DFT results

Q: What does PET-MAD-S 1.6 (machine-learned potential) give for Al3As2Bi (P3m1) (on the lattice of Al3As2Sb) (remark: without LO-TO splitting)?
A: The highest optical phonon frequency at Γ is 374 1/cm.

Q: What does r2SCAN+rVV10 give for Fe2BiScO6 (R3, rhombohedral) (ferromagnetic) (remark: doubtful: it includes the strain energy of another functional's geometry)?
A: The formation enthalpy is -2.06 eV per atom.

Task: estimate the r2SCAN+D3(BJ) result for Al4S3Se3 (P2/m, monoclinic).
Answer: calculated density 3.652 g cm⁻³, nearest-neighbor distance averaged over all atoms 2.399 Å, lattice parameter along the a axis 6.174 Å, cell length b 3.561 Å, lattice parameter c 9.123 Å and conventional unit-cell parameter β 90.93 degrees

Q: What does PBEsol give for Sc2MnMg (Pmm2, orthorhombic) (P = 8 GPa)?
A: The volume per atom is 17.6 Å^3/atom.

Task: estimate the PET-MAD-S 1.6+D3(BJ) (machine-learned potential) result for cinnabar-type HgSe (P3221, trigonal) ((0001) plane strained biaxially by +2.25%, remaining dimensions unchanged) (remark: without LO-TO splitting).
Answer: highest optical phonon frequency at Γ 228 1/cm
Experimentally, unstrained HgSe (F-43m) has a highest zone-centre phonon of 132 cm⁻¹ (far-infrared reflectivity).

Task: estimate the PBEsol result for AlGa2SbAs2 (Cm, monoclinic).
Answer: formation enthalpy -0.26 eV per atom

Task: estimate the PBE result for Sc4AlN5 (C2/m).
Answer: lowest optical phonon frequency at Γ (imaginary shown as negative) 189.2 1/cm

Q: What does PBE+D3(BJ) give for Sb2AsPF (C2/m) (+2% biaxial strain in the (001) plane)?
A: The volume per atom is 22.2 Å^3/atom.

Q: What does PBE give for Sc2InN3 (I4/mmm, tetragonal) (constrained to the YSc2N3 lattice)?
A: The G_VRH is 102.0 GPa, the isotropic Young's modulus in the Voigt–Reuss–Hill (VRH) scheme is 247.8 GPa, the c11 is 304.3 GPa, the c12 is 23.16 GPa and the c13 is 101.4 GPa.

Q: What does PW91 give for α-cristobalite GeO2 (P41212)?
A: The volume per atom is 15.8 Å^3/atom.
When GeO2 (P42/mnm) is measured, the volume is 9.23 Å³/atom (diffraction).

Task: estimate the PBE result for AlGa4BN6 (P3m1, trigonal).
Answer: calculated energy band gap 2.48 eV

Q: What does PBE give for a sheet of Bi2Te3 (under an in-plane biaxial strain of +2.25%)?
A: The nearest-neighbor distance averaged over all atoms is 3.140 Å, the geometric thickness (center to center of the outermost atoms) is 7.395 Å, the shortest Bi–neighbor distance in the first coordination shell is 3.100 Å and the longest Bi bond length in the first coordination shell is 3.300 Å.

Task: estimate the PBEsol result for Sc2YLaO6 (I-42m, tetragonal).
Answer: volume per atom 12.6 Å^3/atom

Q: What does PBEsol give for NaH2As3O9 (P-1, triclinic) (biaxially strained by +1% in the (001) plane)?
A: The longest O bond length in the first coordination shell is 1.869 Å and the out-of-plane strain ε_⊥ for the (001) orientation is -0.785 %.

Task: estimate the PBE+D3(BJ) result for In3AlSb3As (Pm) (+2.4% uniaxial strain along [010]).
Answer: strain energy per atom 3.056 meV atom⁻¹ and longitudinal stress in uniaxial tension (+) or compression (−) 1.212 GPa

Q: What does PBEsol give for Mg8S7Se (P3m1, trigonal) (-0.5% [0001] uniaxial strain)?
A: The directionally averaged hole effective mass (harmonic mean) is 0.717 m0, the strain energy per atom is 0.121 meV atom⁻¹ and the longitudinal stress in uniaxial tension (+) or compression (−) is -0.329 GPa.

Q: What does PET-OMat-S (machine-learned potential) give for NbTaC2 (P4/mmm, tetragonal)?
A: The formation enthalpy is -0.58 eV per atom.

Q: What does PBE+D3(BJ) give for InAgS2 (R-3m, rhombohedral) (constrained to the AgBiS2 lattice) (remark: doubtful)?
A: The DOS near E_F (about ±0.2 eV) is 0.129 states/eV per atom.

Q: What does r2SCAN+rVV10 give for Ag6STeCl2 (C2, monoclinic) (remark: doubtful: it includes the strain energy of another functional's geometry)?
A: The formation enthalpy is -0.27 eV per atom.

Q: What does HSE06@PBE give for wurtzite AlN (biaxially strained by +1.2% in the (0001) plane)?
A: The calculated min. direct gap is 5.274 eV.
When unstrained AlN (2H, P63mc) is measured, the band gap is 6.2 eV (300 K).

Task: estimate the HSE06 result for SnCa6GeO2 (P4/mmm, tetragonal).
Answer: calculated energy band gap 0.41 eV

Q: What does PET-OMAD-S (machine-learned potential) give for Ga6AlSb2As5 (Cm)?
A: The volume per atom is 24.3 Å^3/atom.

Task: estimate the LDA result for TiHfSn2O6 (Fm-3m, cubic).
Answer: electron effective mass m* 0.24 m0

Q: What does r2SCAN+rVV10 give for GeSiO4 (Cmmm, orthorhombic) (remark: doubtful: it includes the strain energy of another functional's geometry)?
A: The formation enthalpy is -2.44 eV per atom.

Q: What does AM05 give for CoPtGeSi (Pmc21, orthorhombic) (-3% [100] uniaxial strain)?
A: The calculated energy band gap is 0.00 eV.

Q: What does r²SCAN give for Al5Ti3 (Pmmm, orthorhombic) (biaxially strained by +3% in the (001) plane)?
A: The lattice parameter along the a axis is 4.018 Å, the cell length b is 4.141 Å, the lattice parameter c is 7.899 Å, the calculated density is 3.519 g cm⁻³, the nearest-neighbor distance averaged over all atoms is 2.769 Å and the shortest Ti–neighbor distance in the first coordination shell is 2.741 Å.

Task: estimate the MACE-MPA-0 (machine-learned potential) result for Pb6SnSe7 (I4/mmm) (+2% uniaxial strain along [001]).
Answer: strain energy per atom 3.228 meV atom⁻¹ and longitudinal stress in uniaxial tension (+) or compression (−) 1.663 GPa

Task: estimate the PBE result for Fe3Tb4B6 (C2/m, monoclinic).
Answer: lattice parameter along the a axis 9.305 Å, cell length b 5.335 Å, lattice parameter c 7.468 Å and conventional unit-cell parameter β 105.3 degrees

Task: estimate the MACE-MPA-0+D3(BJ) (machine-learned potential) result for PtS2 (P-3m1) (-1% biaxial strain in the (0001) plane) (remark: doubtful: it relaxed to a cell whose proportions differ from the given one's by over 8%).
Answer: volume per atom 18.4 Å^3/atom
As measured, unstrained PtS2 (P-3m1) has a volume of 18.26 Å³/atom (diffraction).

Q: What does r²SCAN give for Ga2TeS (R-3m, rhombohedral)?
A: The volume per atom is 21.4 Å^3/atom.

Task: estimate the LDA result for fcc Ni.
Answer: net magnetization 0.57 μB/atom
In experiments on it, the saturation moment per atom is 0.604 μB (extrapolated to 0 K).

Task: estimate the revPBE result for a sheet of HfNBr.
Answer: conduction band minimum below the vacuum level 4.18 eV